At the LDA level, cubic Se (Pm-3m) (initialized in Pm-3m symmetry) shows an average volume per atom of 21.3 A^3/atom. As measured, Se (P21/c) has a volume of 29.81 Å³/atom (299 K, diffraction).